Calculated properties

| Crystal | Symmetry | Case | measured | Functional | Remark | Result |
|---|---|---|---|---|---|---|
| SiO2 | Cc | applied [100]–[010] shear of +1.2% | unstrained SiO2 (quartz, P3121): band gap 9.0 eV (approximate) | DFT (PBEsol) | - | calculated band gap 5.60 eV |
| ZrHfSiGeO8 | I-4m2 | +3.6% (001) biaxial strain, out-of-plane dimension fixed | - | HSE06@PBE | - | calculated band gap 6.10 eV |
| K2TaNbO6 | Fm-3m | - | - | MACE-MPA-0 (machine-learned potential) | - | volume 13.2 Å³/atom |
| TaWSe4 | - | sheet, +4.8% uniaxial strain along a shortest lattice vector | - | MACE-MPA-0 (machine-learned potential) | - | energy relative to the unstrained cell 18.62 meV/atom; uniaxial stress, positive in tension 3.756 N/m |
| ordered W0.5Mo0.5 | R-3m | under 3 GPa | - | DFT (PBEsol) | - | volume 15.7 Å³/atom |
| InSc2YN4 | I-4m2 | -3% axial strain in the [001] direction | - | MACE-MPA-0 (machine-learned potential) | - | energy relative to the unstrained cell 10.07 meV/atom; uniaxial stress, positive in tension -8.867 GPa |
| 2H-WSSe | - | - | WSSe (P3m1): optical gap 1.9 eV (film, 1 layer, 0 K, photoluminescence) | LDA+SOC | - | calculated band gap 0.67 eV |
| Al4Ga2As3Sb3 | Cm | - | - | DFT-LDA | - | volume 25.1 Å³/atom |
| ScSbSe2Te | R3m | - | - | MACE-MPA-0+D3(BJ) (machine-learned potential) | without LO-TO splitting | top optical phonon 257 cm-1 |
| WMo2Pt6 | C2/m | -2.4% uniaxial strain along [001] | - | DFT (PBEsol) | - | longest distance from Pt to its first shell of neighbours 2.804 Å; mean transverse strain 0.649 % |
| Li2NaF3 | P2/m | under biaxial strain of -1% in the (010) plane | - | DFT (PBE) | doubtful | hole mass (harmonic mean over directions) 2.476 m_e |
| Y2InGaO6 | P-6m2 | at 16 GPa | - | SCAN | - | calculated smallest direct gap 3.700 eV |